Calculated properties

Calculations on BiNiO3 (R-3c) with WC yield a DOS near EF (about ±0.2 eV) of 0.425 states/eV per atom. Calculations on C7H7ClO4 (P-1) (+3% biaxial strain in the (010) plane) with HSE06+D3 yield a calculated energy band gap of 3.91 eV. With DFT (LDA), we obtain for TeBr (P-1) a calculated energy band gap of 0.59 eV. Calculations on BN (P-6m2) (+2% uniaxial strain along [1-100]) with r²SCAN+rVV10 yield an energy difference ΔE with respect to the unstrained lattice of 9.276 meV per atom and a uniaxial stress (+ tensile, − compressive) of 17.18 GPa. Calculations on Fe3N2 (R-3c) (spins 120° order) with DFT-PBEsol yield a cell volume per atom of 8.4 Å3/atom. With PBEsol+DMFT, we obtain for GdCoPb5 (P4/mmm) (+1% biaxial strain in the (001) plane) a max. long-lived d moment (PM state) of 0.448 Bohr magnetons, a max. d-shell μ_inst of 1.485 Bohr magnetons and an effective mass enhancement of 1.425. Calculations on C11H15CuCl2N2O2 (P1) (at 1 GPa) with HSE06+D3(BJ) (remark: doubtful) yield a me* of 4.69 m_e. With PET-OMAD-S (machine-learned potential), we obtain for BeZn6Te7 (R3) (remark: without LO-TO splitting) a highest phonon wavenumber at q = 0 (without LO–TO splitting) of 438 1/cm. With PET-OMAD-S+D3(BJ) (machine-learned potential), we obtain for CaP4 (P21/c) a formation energy of -0.48 eV/atom. With mTASK, we obtain for MgMnMo2O8 (P2) (-0.5% biaxial strain in the (010) plane) a magnetic moment of 0.42 Bohr magnetons per atom. With vdW-DF3-opt1, we obtain for CClN (I4mm) (at 1.5 GPa) a hole effective mass mh* harmonically averaged over directions of 1.274 m_e. With OFR2, we obtain for Ca2CrSbO6 (C2/m) (remark: doubtful: it includes the strain energy of another functional's geometry) a formation energy of -2.38 eV/atom. Calculations on Al2SiSe (R-3m) with DFT-HSE06 (remark: without LO-TO splitting) yield a highest phonon wavenumber at q = 0 (without LO–TO splitting) of 317 1/cm. Calculations on C12Cl8N4Se2 (C2/m) with DFT (LDA) (remark: doubtful: the gap is so narrow that the bands may be inverted) yield a me* of 7.02 m_e. Calculations on C6Cl4O2 (P21/c) (at 3 GPa) with HSE06+D3(BJ) yield a calculated Eg^dir of 2.335 eV and a hole effective mass mh* harmonically averaged over directions of 1.887 m_e. With DFT-PBEsol, we obtain for V2GaC MAX phase (-1% biaxial strain in the (0001) plane) a cell volume per atom of 11.4 Å3/atom. Calculations on VRuCoPt (Pmmm) with DFT-r2SCAN yield a cell length a of 3.612 Å, a length of lattice vector b of 3.685 Å, a unit-cell parameter c of 3.859 Å, a D_calc of 13.13 g/cm3 and a mean nearest-neighbour (NN) spacing of 2.580 Å. Calculations on IrCoZnGa (F-43m) with DFT-PBEsol yield a D_calc of 12.73 g/cm3, a mean nearest-neighbour (NN) spacing of 2.539 Å, a cell length a of 5.863 Å and an average distance from the Co site to its 8 nearest neighbors of 2.539 Å. Calculations on WSi2 (Pnma) (-0.8% biaxial strain in the (001) plane) with DFT (LDA) yield a cell volume per atom of 13.7 Å3/atom. Experiment gives unstrained WSi2 (I4/mmm) a volume of 13.48 Å³/atom (diffraction). With N12, we obtain for WAlO4 (Immm) a DOS near EF (about ±0.4 eV) of 0.264 states/eV per atom. Calculations on Co3Fe2Pt (P3m1) with DFT-r2SCAN yield a magnetic moment of 1.97 Bohr magnetons per atom. With DFT-HSE06, we obtain for Ta4Ru2NiAl9 (P4mm) (-1.5% biaxial strain in the (001) plane) a DOS near EF (about ±0.4 eV) of 0.477 states/eV per atom, an energy difference ΔE with respect to the unstrained lattice of 4.875 meV per atom and an average in-plane stress (tensile positive) of -3.369 GPa. Calculations on ordered PbSn0.5Si0.5P2 (I-4) with SCAN+rVV10 yield a cell volume per atom of 24.6 Å3/atom. Calculations on Sr4Hf3O10 (I4/mmm) (+0.5% biaxial strain in the (110) plane) with MACE-MPA-0 (machine-learned potential) yield a cell volume per atom of 14.8 Å3/atom. Calculations on SrSnCuSe3 (P21/m) with DFT-r2SCAN yield a cell volume per atom of 25.6 Å3/atom. With DFT-PBEsol, we obtain for Rh4Sb4SeS3 (R3) (+1.5% biaxial strain in the (0001) plane) (remark: doubtful) a me* of 1.42 m_e. Calculations on SrRuO3 (P63mc) (at 15 GPa) with WC yield a DOS near EF (about ±0.2 eV) of 0.672 states/eV per atom. With DFT-PBEsol, we obtain for CaIn2SiO6 (Cc) (-3.6% biaxial strain in the (001) plane, other dimensions held) an energy difference ΔE with respect to the unstrained lattice of 24.57 meV per atom and an average in-plane stress (tensile positive) of -8.854 GPa. With LAK, we obtain for ordered In0.2Al0.8As0.8Sb0.2 (I-4m2) (at 8 GPa) a cell volume per atom of 23.6 Å3/atom. Calculations on Ni2S3 (R-3) (on the lattice of Ni2Se3) with r²SCAN+rVV10 yield a DOS near EF (about ±0.2 eV) of 0.634 states/eV per atom. Calculations on AgSnGe2Te4 (P2/m) (+1.5% uniaxial strain along [010]) with DFT-r2SCAN yield a distance from Te to its farthest first-shell neighbor of 3.082 Å. With DFT-PBEsol, we obtain for PbSnTe2 (P4/mmm) a ΔE vs. Pmm2 order of 1.805 meV per atom.